Computed values

DFT-HSE06 predicts that Hg1 La2 Pt2 (Immm) has an elastic Debye temperature of 182.1 K. RPA@r2SCAN gives Nb1 Zr1 (Pm-3m) an energy of formation of 0.14 eV/atom. r2SCAN+D4 gives RbHCl2 (I4/mcm) a volume of 25.8 Å³/atom. r2SCAN+rVV10 gives Cu4 Fe1 S4 (I-42m) (at 3 GPa) a net moment of 0.44 μB/atom. DFT-r2SCAN gives Cu2 In1 Pt2 Sn1 (I4mm) a volume of 16.7 Å³/atom. DFT-r2SCAN predicts that CaC2-II (C2/c) has a volume of 16.1 Å³/atom. Experimentally, CaC2 (P-1) has a volume of 16.32 Å³/atom (diffraction). DFT-HSE06 gives Be2 Hg2 S1 Te3 (Pmm2) a calculated smallest direct gap of 0.955 eV. DFT-r2SCAN predicts that Al2 As1 Ga3 Sb4 (R3m) has a density of 4.909 g/cm³, a mean distance to the nearest neighbour of 2.599 Å, a lattice constant a of 4.290 Å, a lattice constant c of 52.54 Å and a mean distance from the As site to its 4 nearest neighbours of 2.550 Å. PET-OMat-S+D3(BJ) (machine-learned potential) gives Cd4 Pb1 S3 Se2 (Imm2) a shear modulus (Hill average) of 7.86 GPa, a Young's modulus (Hill average) of 22.23 GPa, a Poisson's ratio (Hill average) of 0.414, a longitudinal speed of sound in a polycrystal of 3.180 km/s, a transverse speed of sound in a polycrystal of 1.217 km/s and an elastic Debye temperature of 134.5 K. DFT-PBEsol predicts that SrPtGe3 (I4mm) has an energy of formation of -0.68 eV/atom. DFT-HSE06 gives fluorite-type platinum dialuminide (+2.4% uniaxial strain along [111], other dimensions held) (remark: without LO-TO splitting) a top optical phonon of 284 cm-1. PBEsol+U gives Ag5 Eu1 (F-43m) a density of states within about 0.2 eV of the Fermi level of 0.479 states/eV per atom, a spin polarisation near the Fermi level of 26.30 % and a largest spin moment on one atom of 6.755 μB.